Simulation summary

| Crystal | Symmetry | Case | Method | V/N [Å^3/atom] | experiment |
|---|---|---|---|---|---|
| tetragonal yttrium copper oxide (Y$_{3}$CuO) | P4/mbm | - | r²SCAN+D3(BJ) | 20.1 | - |
| monoclinic C$_{8}$H$_{7}$SbTe$_{2}$ | P2$_{1}$ | - | rVV10 | 14.1 | - |
| Cu3InSb2 | Cmcm | - | r²SCAN | 18.9 | - |
| trigonal lithium actinium arsenide (Li$_{3}$AcAs$_{2}$) | P$\bar{3}$m1 | - | N12-SX | 20.0 | - |
| Mn2InAl | P4/mmm | - | optB86b-vdW | 14.7 | - |
| trigonal iridium nickel germanide (IrNi$_{7}$Ge$_{4}$) | P$\bar{3}$m1 | - | r²SCAN+rVV10 | 11.7 | - |
| PtRu | R-3m | - | BEEF-vdW | 14.9 | - |
| tetragonal β-bismuth trioxide | - | -1% equibiaxial strain in (001) | PET-OMAD-S (machine-learned potential) | 16.4 | unstrained Bi2O3 (P-421c): volume 16.88 Å³/atom (diffraction) |
| HfO2 | Pca21 | - | PBEsol | 11.1 | HfO2 (P21/c): volume 11.53 Å³/atom (diffraction) |
| trigonal CoNiCuAl$_{2}$ intermetallic | P3m1 | at 6 GPa | EAM (force field) | 14.1 | - |
| trigonal TaSn$_{3}$SSe$_{7}$ | P3m1 | - | rVV10 | 25.6 | - |
| NbAg | P4/nmm | - | PBEsol | 17.4 | - |
| cubic sodium silver tin telluride (NaAg$_{3}$SnTe$_{4}$) | P$\bar{4}$3m | - | PBEsol | 32.8 | - |
| orthorhombic SrPb$_{4}$Se$_{4}$S | Immm | -1% equibiaxial strain in (100) | HSE06 | 28.7 | - |
| tetragonal calcium titanium oxide (Ca$_{2}$TiO$_{4}$) | P4$_{1}$22 | - | HSE06 | 13.6 | - |
| Ti3Nb3Pd2 | R32 | - | MS0 | 16.5 | - |